With rev-vdW-DF2, we obtain for AgBSe$_2$ in I-42d (remark: doubtful: it includes the strain energy of another functional's geometry) an enthalpy of formation of 0.0 eV atom⁻¹.
Calculations on a (100) slab of strontium copper osmium oxide (Sr$_2$CuOsO$_6$) in I4/m (5.3 Å thick) with HISS (remark: doubtful: this k-mesh is coarse for a metal) yield a valence band maximum below the vacuum level of 5.8 eV.
Calculations on Rb$_{\mathrm{Sr}}$ (4-fold site) in strontium hafnium oxide (SrHfO$_3$) in Cmcm (1 of 8 replaced) with PBEsol yield a substitution energy of 4.7 eV.
Calculations on a (100) slab of Zr-Ta-Ag compound ZrTaAg in P4/nmm (8.5 Å thick) with PBEsol yield a surface energy of 2.0 J/m2.
With r2SCAN, we obtain for neutral V$_{\mathrm{Sb}}$ (site 1 of 2) in gallium aluminum antimonide (GaAlSb$_2$) in C222 (24 atoms/cell) an average outward relaxation of the first-neighbor shell around the defect of -0.189 Å and a max. displacement of host atoms of 0.663 Å.
With PBEsol, we obtain for YbNi2Si2 in I4/mmm (remark: doubtful: the average over energy may be far from the value at the Fermi level itself, and can even change the other way) a density of states within about 0.4 eV of the Fermi energy of 2.489 states/eV per atom.
Calculations on Ca$_{\mathrm{Zr}}$ in scheelite ZrGeO$_4$ (1 of 4 replaced) with r2SCAN yield an a-axis length of 4.915 Å, a c-axis length of 10.77 Å, a mean dopant–neighbour distance over the 8 closest atoms of 2.368 Å and a volume change per atom of 3.372 %.
Calculations on the (100) surface of ZrSe2 in Pca21 (13.3 Å film) with r2SCAN yield a valence band maximum below the vacuum level of 4.3 eV. In the lab, ZrSe2 (P-3m1) shows an ionisation energy of 6.12 eV (single crystal, (001) face, photoemission).
Calculations on a (100) slab of Ti-Ta-Ni-Al compound Ti$_2$TaNi$_2$Al$_5$ in P4/mbm (17.2 Å thick) with LDA yield a density of states within about 0.2 eV of the Fermi energy of 0.624 states/eV per atom.
With r2SCAN, we obtain for Nb$_{\mathrm{W}}$ in W-Pt compound WPt$_3$ in P6$_3$/mmc (1 of 6 replaced) a substitution energy of -2.0 eV.
Calculations on Cd$_4$HgS$_3$Se$_2$ in Imm2 with PET-MAD-S 1.6 (machine-learned potential) yield a softest optical mode frequency at q = 0 (negative if unstable) of 23.37 cm-1.
Calculations on a (110) slab of Sc-Pd-Cu compound Sc$_2$PdCu in P4/mmm (6.9 Å thick) with r2SCAN+SOC yield a surface energy of 1.4 J/m2.
Calculations on Ga$_2$Al$_2$AsSb$_3$(010) surface in Cm (8.5 Å thick) with rMS-RPBEl yield an electron affinity of 3.9 eV.
With r2SCAN+rVV10, we obtain for the Ti-Ru compound Ti$_3$Ru in Immm a density of states within about 0.2 eV of the Fermi energy of 0.998 states/eV per atom and an average Fermi velocity of 2.766 10⁵ m/s.
With vdW-DF-cx, we obtain for Ga substituting for Mn (next to 4 Co and 4 Mn) in Mn2CoAl in F-43m (1 in 16) (remark: doubtful: the moment doesn't fit the electron count, so bands are partly filled on this k-mesh) a total spin moment per cell of 51.85 μB and a maximum local spin moment of 2.916 μB.
With SOGGA, we obtain for 211 MAX phase V$_2$AlC a density of states within about 0.4 eV of the Fermi energy of 0.526 states/eV per atom.